First-principles data

[PW91] GeSe, two-dimensional structure, both in-plane lattice constants changed by -2%: strain-induced change in total energy = 6.160 meV per atom, mean in-plane stress (σ_xx + σ_yy)/2 (negative in compression) = -1.159 N/m
[PBE+D3(BJ)] chalcopyrite CuAlS2 [#122]: electron band mass = 0.20 mₑ; vs experimental value: electron mass = 0.12 m_e (single crystal, exciton reflectivity analysis)
[GLLB-SC] Zn8S5Se3 [#156]: electron band mass = 0.17 mₑ
[PET-MAD-S 1.6 (machine-learned potential)] HfV4C3 [#194]: elastic tensor component C44 = 9.48 GPa, Poisson's ratio (Voigt–Reuss–Hill average) = 0.420
[PBE] IrPt3Si4 [#6], (010) biaxial strain, ε = -2.4%: electronic DOS in a window of about ±0.2 eV centered on the Fermi energy = 0.224 states/eV per atom, strain-induced change in total energy = 13.81 meV per atom, avg. in-plane stress (+ = tension) = -6.360 GPa
[MACE-MPA-0 (machine-learned potential)] IrCoSi2 [#4]: atomic volume = 12 Å3/atom
[HSE06] Ti4N4SO [#8]: computed E_g = 2.7 eV
[r2SCAN+rVV10] LiNi3Cu3Ge [#38] (remark: doubtful: it includes the strain energy of another functional's geometry): ΔH_f = -0.1 eV/atom
[r2SCAN+rVV10] 1T-TiSe2 [P-3m1], -1.2% biaxial strain in the (0001) plane: min. optical phonon freq. at Γ (imag. as negative) = 144.8 cm-1
[HSE06@PBE] TaNbO5 [#107]: computed E_g = 3.2 eV
[PBEsol] HfNb2TiC4 [#12], (001) biaxial strain, ε = -1.2%: d_max from Hf to its first coordination shell = 2.259 Å, strain component in the direction normal to (001) = 0.614 %
[r²SCAN] L12 MnPt3 [Pm-3m], at 3 GPa: min. optical phonon freq. at Γ (imag. as negative) = 122.8 cm-1
[r²SCAN] SnSi3O8 [#12], (100) biaxial strain, ε = +0.5%: electron band mass = 0.39 mₑ
[PBEsol] SmMn2Si2 [I4/mmm]: net magnetic moment μ = 1.8 μ_B/atom
[PBEsol] ZrHfGeN [R3m], +3% uniaxial strain along [0001], other dimensions held (remark: doubtful): strain-induced change in total energy = 9.578 meV per atom
[r²SCAN] NbSb2 [#12]: atomic volume = 23 Å3/atom; vs experimental value: volume = 22.25 Å³/atom (130 K, diffraction)